Simulation summary

Calculations on In3NPAs (P3m1, trigonal) with DFT (PBEsol) yield a volume of 22.7 Å3/atom.
With DFT (PBEsol), we obtain for indium (R-3m, rhombohedral) a D(E) averaged from about 0.4 eV below to about 0.4 eV above E_F of 0.427 states/eV per atom and a structural energy difference relative to the Pm-3m form of -84.35 meV per atom.
Calculations on tungsten mononitride (P63mc, hexagonal) (cell parameters taken from NbN) with BLYP yield a D(E) averaged from about 0.2 eV below to about 0.2 eV above E_F of 0.836 states/eV per atom and a mean Fermi speed of 2.998 10⁵ m/s.
With RPBE, we obtain for LuIn2Ga (P4/mmm) (remark: without LO-TO splitting) an ω_max(Γ) of 141 cm-1.
Calculations on TiSiO4 (P-3m1) with DFT (r2SCAN) yield a volume of 20.2 Å3/atom.
Calculations on Au3AgSn4 (Pmma, orthorhombic) with MACE-MPA-0 (machine-learned potential) (remark: without LO-TO splitting) yield an ω_max(Γ) of 162 cm-1.
Calculations on Fe4CoPt2Ni (R3m, rhombohedral) with DFT (LDA) yield a lattice parameter a of 4.056 Å, a c lattice constant of 20.22 Å, a density of 12.65 g/cm^3 and a nearest-neighbor distance averaged over all atoms of 2.373 Å.
With DFT (PBEsol), we obtain for GeSb2Se4 (I-4m2) (at 6 GPa) a volume of 23.3 Å3/atom.
With AM05, we obtain for TiVO4 (P21/c, monoclinic) a total magnetic moment per atom of 0.17 μ_B/atom.
With B3PW91, we obtain for ordered W0.5Mo0.5Se2 (P-6m2, hexagonal) a calculated lowest direct band-gap energy E_dir of 2.314 eV. In the lab, W0.5Mo0.5Se2 (alloy, P63/mmc) shows a smallest direct gap of 1.56 eV (optical absorption at room temperature).
Calculations on GaAlAsSb (R3m, rhombohedral) with MACE-MPA-0 (machine-learned potential) yield an incompressibility of 54 GPa.
Calculations on TaMo3S8 (Imm2) (+0.5% uniaxial strain along [001]) with PBE+D3(BJ) yield a volume of 17.6 Å3/atom.
With RPBE, we obtain for CaF2-type nickel disilicide an incompressibility of 134 GPa.
Calculations on ordered Ga0.5Al0.5As (Pmn21, orthorhombic) with GLLB-SC yield a calculated band-gap energy of 1.84 eV.
Calculations on Si2CGe (P-6m2, hexagonal) (at p = 3 GPa) with rVV10 yield a lattice parameter a of 3.625 Å, a c lattice constant of 6.836 Å, a density of 3.006 g/cm^3, a nearest-neighbor distance averaged over all atoms of 2.093 Å, a minimum first-shell coordination distance d_min of Ge of 2.093 Å and a d_max from Ge to its first coordination shell of 2.093 Å.
Calculations on wurtzite silicon carbide ((10-10) plane strained biaxially by -0.75%) with GW (G0W0@PBEsol) yield a calculated lowest direct band-gap energy E_dir of 4.959 eV. When unstrained SiC (3C, F-43m) is measured, the smallest direct gap is 6.0 eV (298 K).